1. Bi2Te3, sheet, +1.5% biaxial strain in its plane: LDA (remark: without LO-TO splitting) top zone-centre optical mode 148 cm-1
2. tetragonal AgInSn (space group I4mm): PBE+D3(BJ) theoretical density 8.378 g/cm3, mean NN distance 3.019 Å, lattice parameter a 3.268 Å, length of lattice vector c 12.67 Å, average of the 12 shortest interatomic distances from the Ag site 3.106 Å
3. trigonal Y2InGa3N6 (space group P31m): PBEsol electron effective mass m* 0.16 m_e
4. trigonal In6As5N (space group P31m): PET-OMat-S+D3(BJ) (machine-learned potential) cell volume per atom 26 A^3/atom
5. trigonal NbReS2Se2 (space group P3m1): PBE+D3(BJ) formation energy from the elements -0.7 eV per atom
6. hexagonal Mo2SeTe3 (space group P-6m2), +0.5% equibiaxial strain in (0001): rev-vdW-DF2 cell volume per atom 24 A^3/atom
7. orthorhombic Y2MoCrO7 (space group Imma): r2SCAN maximum local spin moment 2.930 μB
8. orthorhombic ZnHgSTe (space group Pmm2), under +1.5% shear between [100] and [001]: PBEsol computed E_gap 0.0 eV
9. trigonal WMoSe3Te (space group P3m1): HSE06@PBE computed E_gap 1.2 eV
10. tetragonal Al2AsSb (space group P-4m2): PBE formation energy from the elements -0.3 eV per atom
11. cubic germanium monotelluride (space group Fm-3m): LDA cell volume per atom 26 A^3/atom [measured: volume = 27.27 Å³/atom (diffraction)]
12. Ba2TiMoO6 (space group Fm-3m): PBE cell volume per atom 13 A^3/atom
13. hexagonal NbWS2Se2 (space group P-6m2), uniaxial strain ε = +1.5% along [11-20]: PBE+D3(BJ) DOS near EF (about ±0.2 eV) 0.467 states/eV per atom, strain energy 2.026 meV per atom, applied uniaxial stress (σ > 0 for tension) 2.413 GPa
14. Cr4OTe3Cl4 (space group Pmm2): PBE DOS near EF (about ±0.4 eV) 0.396 states/eV per atom, spin polarization near the Fermi level 76.38 %, maximum local spin moment 3.803 μB
15. trigonal ZrSeTe (space group P3m1): r2SCAN+rVV10 cell volume per atom 28 A^3/atom
16. rhombohedral BiFeO3 (space group R3c), +1% uniaxial strain along [0001]: rSCAN (remark: not the ground state) maximum local spin moment 4.121 μB, strain energy 0.413 meV per atom, applied uniaxial stress (σ > 0 for tension) 1.287 GPa [measured: unstrained BiFeO3 (rhombohedrally distorted perovskite, R3c): ordered moment = 4.11 μB (single crystal, for Fe)]